Calculated properties

PET-OMat-S (machine-learned potential) gives cubic CoCuP (space group #216) (with the lattice vectors of CoCuAs) a longitudinal wave speed cL in a polycrystal of 4.452 km s⁻¹, a transverse wave speed cT in a polycrystalline solid of 2.539 km s⁻¹ and a Debye characteristic temperature from elastic data of 347.2 K.
LDA gives Ir3AgCu2 (space group P3m1) (+1% biaxial strain in the (10-10) plane) a density of states N(E) averaged over approximately EF ± 0.2 eV of 0.840 states/eV per atom.
LDA predicts that orthorhombic VNi2Si3 (space group #72) has a density of states N(E) averaged over approximately EF ± 0.4 eV of 0.564 states/eV per atom.
In the lab, BiS2 (monoclinic high-pressure phase, C2/m) shows a band gap of 1.1 eV (powder, UV-Vis-NIR spectroscopy). GW (G0W0 from r²SCAN) gives BiS2 (space group C2/m) (-1.6% uniaxial strain along [001]) a calculated Eg of 1.5 eV.
mBJ gives tetragonal Ag3NbO4 (space group #121) a calculated direct band gap of 2.067 eV.
PBEsol predicts that B2 ruthenium aluminide (-1.6% biaxial strain parallel to (110)) has a density of states N(E) averaged over approximately EF ± 0.2 eV of 0.746 states/eV per atom, a mean magnitude of the group velocity on the Fermi surface of 5.812 10⁵ m/s, a strain-induced change in total energy of 9.539 meV/atom and a mean in-plane stress σ∥ (positive = tensile) of -7.470 GPa.
PET-OMat-S (machine-learned potential) gives tetragonal CoPt3 (space group #139) an elastic stiffness coefficient c44 of 93.39 GPa, a Poisson's ratio (Hill) of 0.344, a longitudinal wave speed cL in a polycrystal of 4.130 km s⁻¹, a transverse wave speed cT in a polycrystalline solid of 2.013 km s⁻¹ and a Debye characteristic temperature from elastic data of 275.2 K.
AM05 predicts that trigonal Zn8S5Se2Te (space group #156) (remark: doubtful: the gap is so narrow that the bands may be inverted) has a directionally averaged hole effective mass (harmonic mean) of 0.274 m_e.
r²SCAN+D3(BJ) predicts that triclinic Hf4ZrTiS2Se10 (space group #1) has an a-axis length of 7.148 angstrom, a lattice constant b of 7.414 angstrom, a cell parameter along the c axis of 9.611 angstrom, a ρ_calc of 6.502 g cm⁻³, a mean nearest-neighbour distance of 2.587 angstrom and a minimum first-shell coordination distance d_min of Zr of 2.670 angstrom.
HSE06 predicts that Cr5Al (space group C2/m) has a bulk modulus B of 245 GPa.
MS-PBEl gives Ti2Al2C3 (space group C2/m) (+4.5% shear strain between [001] and [010]) a calculated Eg of 0.0 eV.
WC predicts that trigonal Hg2MgSSe2 (space group #164) has a density of states N(E) averaged over approximately EF ± 0.2 eV of 0.411 states/eV per atom.